Simulation summary

Ti3Ga2Be (P-3m1, No. 164) by r²SCAN -> electronic density of states near the Fermi level (within about 0.4 eV) 0.810 states/eV per atom
rhombohedral Bi2Se3 (R-3m), sheet, 1 layer by r2SCAN+D3(BJ) -> average electron effective mass 0.13 m₀
GaInSbAs (R3m, No. 160), (11-20) face, 8.8 Å thin film by RPBE -> electron affinity 3.89 eV
Ga3Ge2 (R-3m, No. 166), point defect Ge_Ga^{×} (next to 9 Ga and 3 Ge), 35-atom supercell, Ga-rich conditions by PBE -> E_f -0.03 eV
Pt3S2Se4 (C2/m) by r2SCAN+D3(BJ)-ATM (remark: doubtful: it relaxed to a cell whose proportions differ from the given one's by over 8%) -> cell volume per atom 20.9 Å³/atom
TiTaC2 (P4/mmm, No. 123), (1 1 0) face, 4.4 Å thin film by PBEsol -> electronic density of states near the Fermi level (within about 0.2 eV) 0.363 states/eV per atom
CdCl2 (R-3m) by PBE+D3(BJ) -> cell volume per atom 25.2 Å³/atom; vs experiment: volume 24.94 Å³/atom (diffraction)
tetragonal AgI by HSE06 -> theoretical VBM–CBM gap 2.26 eV; vs experiment: AgI (phase not stated): band gap 2.8 eV (direct)